| crystal | space group | case | theory | atomic volume [Å3/atom] | lab value |
|---|---|---|---|---|---|
| Pd2Si | No. 139 | - | DFT-r2SCAN | 15.3 | Pd2Si (P-62m): volume = 13.94 Å³/atom (diffraction) |
| MgNiIn4Al4F30 | P-1 | no spin | r²SCAN+rVV10 | 11.7 | - |
| Ag2Nb3O7F3 | P21 | - | DFT-r2SCAN | 12.9 | - |
| PdZrP2 | No. 129 | - | DFT-r2SCAN | 16.0 | - |
| PtCs2Te2 | No. 71 | - | r²SCAN+rVV10 | 37.6 | - |
| TaO | No. 221 | - | DFT-r2SCAN | 12.4 | TaO (Fm-3m): volume = 10.81 Å³/atom (diffraction) |
| ZnCoFe10 | No. 123 | - | DFT-r2SCAN | 11.8 | - |
| Hf9Si8N16 | No. 12 | no spin | DFT-r2SCAN | 12.5 | - |
| Nb6Ta7Te26 | No. 40 | - | r²SCAN+rVV10 | 28.8 | - |
| GdNaCs2H4F2 | No. 44 | - | r²SCAN+rVV10 | 19.1 | - |
| Mg2Na3SbO6 | No. 12 | - | DFT-r2SCAN | 11.0 | - |
| YScO4 | No. 8 | - | DFT-r2SCAN | 11.7 | - |
| RuNiSr2O6 | No. 87 | - | DFT-r2SCAN | 11.8 | - |
| Ta7N9 | No. 12 | - | DFT-r2SCAN | 11.2 | - |
| Tc4ZrGe2 | No. 136 | - | DFT-r2SCAN | 15.8 | - |
| V13O16 | No. 121 | - | r²SCAN+U | 10.4 | - |
| Ba3SnO5 | C2 | - | DFT-r2SCAN | 17.7 | - |
| TaHfTh2ON5 | No. 7 | - | DFT-r2SCAN | 13.5 | - |
| ZnCaO2 | No. 166 | - | DFT-HSE06 | 11.6 | - |
| BeCd2MgS4 | No. 31 | - | DFT-HSE06 | 21.5 | - |
| Mo2NbO8F | No. 11 | - | r²SCAN+rVV10 | 12.4 | - |
| W7In8Se22 | No. 174 | - | DFT-r2SCAN | 27.7 | - |
| Co2Tl2O7 | No. 227 | - | DFT-r2SCAN | 10.7 | - |
| Sc2CuKSe4 | No. 63 | - | DFT-r2SCAN | 23.0 | - |